First-principles data

| compound | symmetry | system | functional | formation energy [eV atom⁻¹] | expt. |
|---|---|---|---|---|---|
| LaMg5Sb9Se9S11 | Cm | - | r²SCAN | -0.80 | - |
| Sr6ScAl(BO3)6 | R-3 | - | r²SCAN | -3.14 | - |
| cubic RbNi₂F₆ | Fd3̄m, cubic | - | r²SCAN | -2.39 | - |
| monoclinic La₂W₃O₁₂ | C2/c, monoclinic | - | HSE | -2.69 | formation enthalpy -4540 kJ/mol |
| Ca2Al3O6 | I-43m | - | HSEsol | -3.08 | - |
| La2Si7C5N4F2 | Cmc21 | - | r²SCAN | -1.30 | - |
| rhombohedral ordered W₀.₅Mo₀.₅F₃ | R3̄, rhombohedral | - | r2SCAN+U+rVV10 | -2.65 | - |
| tetragonal Zr₄Nb₃VC₄N₄ | P4mm, tetragonal | - | r²SCAN | -1.25 | - |
| monoclinic La₂YTa₂SbO₁₂ | C2/c, monoclinic | - | HSEsol | -3.11 | - |
| Re4Al3 | R-3 | - | r²SCAN | -0.04 | - |
| tetragonal MnO | I4̄m2, tetragonal | - | r²SCAN | -1.91 | MnO (Fm-3m): formation enthalpy -93 kcal/mol (298 K) |
| trigonal BiSb₃SiTe₃ | P3̄1m, trigonal | without spin polarization | r2SCAN+rVV10 | -0.11 | - |
| rhombohedral Ba₃La(BO₃)₃ | R3̄, rhombohedral | - | PBE0 | -3.01 | - |
| rhombohedral AuScTe₂ | R3m, rhombohedral | - | HSE | -0.89 | - |
| Li3MgGeP3 | Cc | - | r²SCAN | -0.61 | - |
| hexagonal IrSb | P6₃/mmc, hexagonal | - | GGA-PBEsol | -0.17 | - |
| tetragonal Ru₃OsGa₄Al₄ | P4mm, tetragonal | - | r²SCAN | -0.52 | - |
| SmB3O6 | Pca21 | - | r²SCAN | -2.96 | - |
| SrGa2As2O | R3m | - | r2SCANh | -1.36 | - |
| rhombohedral Mg₃Cu₈Sn | R3m, rhombohedral | - | r²SCAN | -0.11 | - |
| MnP-type CrP | - | without spin polarization | r²SCAN | -0.43 | CrP (Pnma): formation enthalpy -124.2 kJ/mol (298.15 K, chemical vapour transport equilibria) |
| orthorhombic C₂₀H₅₆Br | Cmm2, orthorhombic | - | r2SCAN+rVV10 | -0.18 | - |
| trigonal Ba₃Al₂HfO₈ | P3̄m1, trigonal | - | r²SCAN | -3.35 | - |
| tetragonal ordered CdGe₀.₅Si₀.₅As₂ | I4̄, tetragonal | - | HSE06+D3 | -0.12 | - |